## Zn<sub>2</sub>SrAs<sub>2</sub> [#164], lattice fixed to that of SrZn<sub>2</sub>Sb<sub>2</sub>
PBEsol results
compression modulus: 22 GPa

## NaCl-type LaS, biaxially strained by -1% in the (001) plane
PET-OMAD-S (machine-learned potential) results
strain energy E<sub>s</sub>: 3.578 meV per atom
average in-plane stress (tensile positive): -2.178 GPa

## LiF, under uniaxial strain of +1% in the [001] direction
PBEsol results
strain energy E<sub>s</sub>: 0.236 meV per atom

## zinc-blende SiC, under uniaxial strain of +2.4% in the [110] direction
EDIP (force field) results
strain energy E<sub>s</sub>: 6.757 meV per atom
σ<sub>uniaxial</sub> (tensile > 0): 8.513 GPa

## rutile SnO2 [P42/mnm], +1% uniaxial strain along [001]
PET-MAD-S 1.6 (machine-learned potential) results
lowest optical phonon frequency at Γ (imaginary shown as negative): 122.4 cm^-1
mean phonon thermal conductivity κ<sub>ph</sub> at a temperature of 300 K: 41.85 W m-1 K-1
κ<sub>lat</sub> ⊥ c at room temperature: 35.55 W m-1 K-1
lattice thermal conductivity in the c direction at room temperature: 54.44 W m-1 K-1
Tr(κ<sub>L</sub>)/3 at room temperature with zero isotopic mass variance: 44.21 W m-1 K-1
measured: unstrained SnO2 (P42/mnm): thermal conductivity 0.302 W/(cm K) (ceramic, 310.5 K, 98 wt% SnO2, bulk density 6.56 g/cm3), thermal conductivity 98 W/(m K) (along c, 300 K); unstrained SnO2 (rutile, P42/mnm): thermal conductivity 55 W/(m K) (in the basal plane)

## LiGaO2 [I41/amd]
r²SCAN+rVV10 results
theoretical direct band gap: 4.532 eV
measured: LiGaO2 (Pna21): band gap 5.2 eV

## α-quartz SiO<sub>2</sub>
r²SCANh results
theoretical direct band gap: 7.689 eV
measured: SiO2 (P42/mnm): optical gap 8.75 eV (single crystal, 290 K, optical absorption threshold)

## AlScN<sub>2</sub> [#166]
PBEsol results
G<sub>H</sub>: 160.2 GPa
VRH-averaged elastic modulus E: 390.9 GPa
elastic tensor component C<sub>11</sub>: 474.7 GPa
elastic tensor component C<sub>12</sub>: 127.6 GPa
elastic tensor component C<sub>13</sub>: 95.23 GPa

## TaVC<sub>2</sub> [#187]
AM05 results
volume per atom: 11.7 Å³/atom

## SrC<sub>2</sub> [#139], lattice fixed to that of CaC<sub>2</sub>
PBEsol results
theoretical energy gap: 0.64 eV

## CuNb [#194]
revPBE results
theoretical energy gap: 0.00 eV

## MgZn2Te3 [I-4m2]
PET-OMAD-S (machine-learned potential) results
G<sub>H</sub>: 17.98 GPa
VRH-averaged elastic modulus E: 47.38 GPa
elastic tensor component C<sub>11</sub>: 72.43 GPa
elastic tensor component C<sub>12</sub>: 20.92 GPa
elastic tensor component C<sub>13</sub>: 35.77 GPa
elastic tensor component C<sub>33</sub>: 60.46 GPa

## zinc-blende BP [F-43m], +3% biaxial strain in the (001) plane
PBEsol results
lowest optical phonon frequency at Γ (imaginary shown as negative): 771.2 cm^-1
mean clamped-ion dielectric constant: 9.380
orientationally averaged refractive index in the long-wavelength limit: 3.063
double refraction (n<sub>e</sub> − n<sub>o</sub>): -0.111
measured: unstrained BP (F-43m): refractive index 3 (at 632.8 nm, 298 K, Brewster angle); unstrained BP (zinc-blende, F-43m): electronic permittivity 8.2

## Zn<sub>2</sub>CdO<sub>3</sub> [#139], lattice fixed to that of MgZn<sub>2</sub>O<sub>3</sub>
PBEsol results
mean nearest-neighbour (NN) spacing: 2.039 Å
mean Cd-site bond distance (CN = 6): 2.162 Å

## NaZnSb [P4/nmm], at 1 GPa
PET-MAD-S 1.6 (machine-learned potential) results
volume per atom: 23.3 Å³/atom
measured: NaZnSb (P4/nmm) at ambient pressure: volume 24.61 Å³/atom (diffraction)

## L10 AuPd
PBE results
remark: doubtful
DOS within ~0.4 eV of E<sub>F</sub>: 0.694 states/eV per atom

## AgCNi<sub>3</sub> [#221], lattice fixed to that of MgCNi<sub>3</sub>
LDA results
magnetic moment: 0.00 μ_B/atom

## HgZnTe2 [P-4m2]
PBEsol results
elastic tensor component C<sub>44</sub>: 24.70 GPa
Voigt-Reuss-Hill Poisson ratio ν<sub>VRH</sub>: 0.332
polycrystalline longitudinal sound velocity: 3.170 km/s
speed of sound (shear waves, polycrystal): 1.591 km/s
elastic Debye temperature θ<sub>D</sub>: 168.8 K

## Ag<sub>2</sub>InSb [#187]
optB88-vdW results
volume per atom: 24.6 Å³/atom

## NaLi3I4 [Pm-3m]
PBEsol results
m<sub>e</sub>*: 0.29 m0

## Pb<sub>2</sub>AgLa [#129]
LDA results
ΔE<sub>f</sub>: -0.42 eV/atom

## Al<sub>3</sub>NiPtCo [#99], lattice fixed to that of IrPtNiAl<sub>3</sub>
PBE results
magnetic moment: 0.06 μ_B/atom

## AlGaAs<sub>2</sub> [#156], under an applied pressure of 2 GPa
GFN1-xTB (tight binding) results
volume per atom: 22.1 Å³/atom

## half-Heusler TiCoSb [F-43m], -1.2% biaxial strain in the (001) plane
LDA results
remark: doubtful
m<sub>e</sub>*: 2.13 m0

## half-Heusler ZnLiP
PBEsol results
lowest optical phonon frequency at Γ (imaginary shown as negative): 236.9 cm^-1
mean phonon thermal conductivity κ<sub>ph</sub> at a temperature of 300 K: 10.27 W m-1 K-1
Tr(κ<sub>L</sub>)/3 at room temperature with zero isotopic mass variance: 10.49 W m-1 K-1

## tetragonal PtS
PBEsol results
volume per atom: 18.3 Å³/atom
measured: volume 18.36 Å³/atom (diffraction)

## Cu<sub>2</sub>MoTi [#99]
LDA results
DOS within ~0.2 eV of E<sub>F</sub>: 1.008 states/eV per atom
Fermi-surface average of v<sub>F</sub>: 2.269 10⁵ m/s

## La<sub>4</sub>P<sub>3</sub>Te [#221]
LDA results
ΔE<sub>f</sub>: -1.54 eV/atom

## TiTaRhAl [P4mm]
r2SCAN results
elastic tensor component C<sub>13</sub>: 118.3 GPa
elastic tensor component C<sub>33</sub>: 220.2 GPa
elastic tensor component C<sub>44</sub>: 110.2 GPa
intraband plasma frequency ω<sub>p</sub> (isotropic average): 3.583 eV
Drude ħω_p (ab-plane component): 3.770 eV
Drude plasma frequency for light polarized along c: 3.179 eV

## PtCaO2 [R-3m]
PBEsol results
remark: doubtful
Fermi-surface average of v<sub>F</sub>: 1.853 10⁵ m/s

## AlB2-type ZrB<sub>2</sub>
PBEsol results
phonon-limited in-plane resistivity ρ<sub>ab</sub> at room temperature: 4.460 μΩ cm
c-axis resistivity due to electron-phonon scattering at room temperature: 5.624 μΩ cm
e-ph coupling constant: 0.114
electron MFP at room temperature: 51.13 nm
measured: resistivity 9.2 μΩ cm (298 K), resistivity 9.2 μΩ cm (hexagonal)

## cubic BAs [F-43m], +2% biaxial strain in the (001) plane
PET-OMat-S (machine-learned potential) results
volume per atom: 14.4 Å³/atom
measured: unstrained BAs (F-43m): volume 13.63 Å³/atom (diffraction)